crystal & symmetry & case & method & remark & result & measured \\
\hline
TiGa$_{8}$ & I4/mmm, no. 139 & - & PBE & - & enthalpy of formation -0.04 eV atom⁻¹ & - \\
Ga$_{4}$N$_{3}$Cl$_{3}$ & - & two-dimensional crystal & LDA & doubtful & CBM depth below vacuum 4.51 eV & - \\
Pb2ScNbO6 & Pmm2 & - & PBE & doubtful & CBM effective mass 0.93 m_0 & - \\
CdS & P6$_{3}$mc, no. 186 & - & HSE06 & - & calculated bandgap 2.13 eV & CdS (β, zincblende, F-43m): band gap 2.5 eV \\
Mo$_{3}$Al$_{5}$ & P4/mmm, no. 123 & - & EAM (force field) & - & single-crystal elastic constant C44 29.49 GPa; Hill-averaged Poisson ratio 0.349 & - \\
RuAlN & P4/nmm & - & BLYP & doubtful: it includes the strain energy of another functional's geometry & enthalpy of formation 0.23 eV atom⁻¹ & - \\
Ba$_{2}$FeNbO$_{6}$ & P4/mmm, no. 123 & biaxially strained by +1.5% in the (001) plane & PET-OMat-S (machine-learned potential) & not the ground state & strain-induced change in total energy 5.386 meV atom⁻¹; average in-plane stress (tensile positive) 3.981 GPa & - \\
MgZnO$_{2}$ & P4/mmm, no. 123 & biaxially strained by -1.5% in the (001) plane & vdW-DF-cx & - & strain-induced change in total energy 4.011 meV atom⁻¹; average in-plane stress (tensile positive) -4.995 GPa & - \\
YScGa$_{2}$N$_{4}$ & R$\bar{3}$m, no. 166 & - & PET-OMAD-S+D3(BJ) (machine-learned potential) & without LO-TO splitting & highest optical phonon frequency at Γ 655 cm-1 & - \\
In$_{4}$Te$_{2}$SeS & Pm, no. 6 & - & PBE & - & enthalpy of formation -0.38 eV atom⁻¹ & - \\
Mn$_{3}$FeSi$_{4}$ & R3, no. 146 & shear strain of +4.5% between the [1$\bar{1}$00] and [11$\bar{2}$0] directions & PBEsol & - & N(E) within ~0.2 eV of E$_{F}$ 0.775 states/eV per atom; spin polarisation near the Fermi level -37.14 %; maximum local spin moment 0.812 μB; strain-induced change in total energy 10.42 meV atom⁻¹; shear stress 6.712 GPa & - \\
ZrCl & R$\bar{3}$m, no. 166 & - & PET-OMAD-S (machine-learned potential) & doubtful: it includes the strain energy of another functional's geometry & enthalpy of formation -1.37 eV atom⁻¹ & formation enthalpy -63 kcal/mol (single crystal, 298.15 K) \\
Sc3Al2BN6 & C2/m & - & r2SCAN & - & direction-averaged hole mass m$_{h}$ (harmonic mean) 0.447 m_0 & - \\
NbMoN2 & Cm & +1% biaxial strain in the (001) plane & revPBE & - & calculated bandgap 0.00 eV & - \\
Ti$_{4}$SeS$_{7}$ & - & two-dimensional crystal, uniaxial Δa/a$_{0}$ = +1.5%, with a the shortest lattice vector & LDA & doubtful: the cells may differ in a second way, such as a distortion that only some of them made, so their differences needn't come from the stated change & strain-induced change in total energy 1.550 meV atom⁻¹; σ$_{2D}$ (uniaxial, tensile positive) 1.131 N/m & - \\
K$_{2}$PtSeS & Pmmm, no. 47 & biaxially strained by -0.8% in the (001) plane & PET-OMat-S (machine-learned potential) & - & cell volume per atom 26.2 A^3/atom & - \\
Cd$_{6}$S$_{3}$Se$_{2}$Te & P4/mmm, no. 123 & under 6 GPa pressure & PBE+D3(BJ) & - & calculated bandgap 0.00 eV & - \\
NiCo$_{2}$Ag & P4/mmm, no. 123 & - & PBE & - & enthalpy of formation 0.33 eV atom⁻¹ & - \\
YScInN$_{3}$ & P3m1, no. 156 & shear strain of +1.5% between the [11$\bar{2}$0] and [1$\bar{1}$00] directions & PBE & - & lowest zone-center optical phonon frequency (negative if imaginary) 96.66 cm-1; mean electronic dielectric constant ε$_{∞}$ 9.357; direction-averaged n(0) 3.059 & - \\
W$_{2}$Ta$_{2}$Ge$_{3}$Si$_{5}$ & Pm, no. 6 & - & SCAN & - & cell volume per atom 14.4 A^3/atom & - \\
TiVO4 & Cmmm & +1.2% biaxial strain in the (100) plane & PBEsol & - & cell length a 6.413 Å; lattice parameter b 6.580 Å; c-axis lattice parameter 2.911 Å; ρ 4.402 g/cm3; mean nearest-neighbour (NN) spacing 1.931 Å; distance from vanadium to the closest atom in its first coordination shell 1.930 Å & - \\
Cu12Sn2SiGe & Fmm2 & -3% biaxial strain in the (010) plane & r2SCAN & - & N(E) within ~0.4 eV of E$_{F}$ 0.243 states/eV per atom & - \\
Mg$_{3}$As$_{2}$ & Pn$\bar{3}$m, no. 224 & biaxially strained by +1.6% in the (001) plane & r2SCAN & - & cell volume per atom 23.9 A^3/atom & unstrained Mg3As2 (Pn-3m): volume 22.70 Å³/atom (diffraction) \\
Zn$_{2}$GeSiN$_{4}$ & Pc, no. 7 & uniaxial [001] strain of +2% & PBEsol & - & cell volume per atom 10.9 A^3/atom & - \\
InGaN2 & R3m & - & PBE & without LO-TO splitting & highest optical phonon frequency at Γ 621 cm-1 & - \\
CdSc$_{2}$Te$_{4}$ & I$\bar{4}$, no. 82 & uniaxial [001] strain of -1.5% & r2SCAN & - & CBM effective mass 0.57 m_0 & - \\
Sn3S2Se4 & P-3m1 & P-3m1 order with 17% unlike pairs & PBE+D3(BJ) & - & cell volume per atom 24.5 A^3/atom & - \\
beta-MgPd$_{3}$ & Pm$\bar{3}$m, no. 221 & - & PBE & - & N(E) within ~0.2 eV of E$_{F}$ 0.976 states/eV per atom; mean Fermi speed 3.591 10⁵ m/s & - \\
rocksalt SnSe & Fm$\bar{3}$m, no. 225 & - & PBEsol & - & ρ 6.271 g/cm3; mean nearest-neighbour (NN) spacing 2.969 Å; cell length a 5.938 Å; average distance from the Se site to its 6 nearest neighbors 2.969 Å & a = 6.02 Å (halite, 298 K); SnSe (orthorhombic, Pnma): density 6.18 g/cm³ \\
In$_{2}$GaAl$_{3}$N$_{6}$ & P3m1, no. 156 & under 5 GPa pressure & HSE06@PBE & - & calculated smallest direct gap 2.209 eV & - \\
MgSnO$_{2}$ & P4mm, no. 99 & - & LDA & - & calculated bandgap 1.40 eV & - \\
AuHgPb$_{8}$ & C222, no. 21 & - & PBE & - & maximum first-shell bond length around mercury 3.206 Å & - \\